DFT results

PuI₃, freestanding sheet by DFT (PBEsol) (remark: doubtful) => calculated band gap 0.00 eV
Li₂Si₃O₇ in Pbcm, uniaxially strained by -0.8% along [100] by HSE06 hybrid DFT => calculated band gap 7.19 eV
Mg₂GaAl₃O₈ in R3m, (101̄0) biaxial strain, ε = -1.2% by evGW0@r²SCAN => calculated band gap 7.05 eV
Sn₃SeTe₂ in P3̄m1, P3̄m1 configuration, 33% heteroatomic pairs by DFT (PBEsol) => calculated band gap 0.00 eV
orthorhombic AgCNS in Pnnm, +1% uniaxial strain along [001] by DFT (PBEsol) => calculated band gap 2.17 eV; vs measured: AgCNS (C2/c): band gap 3.4 eV (powder, nanostructure, diffuse reflectance)
RuCo₂PtRh₂Al₆ in Pmm2 by r2SCAN meta-GGA => calculated band gap 0.00 eV
Ga₅AlB₂N₈ in P3m1 by HSE06 hybrid DFT => calculated band gap 3.98 eV
MnPt₂Co₃ in C2/m, uniaxially strained by +0.75% along [010] by PBEsol+DMFT => calculated band gap 0.00 eV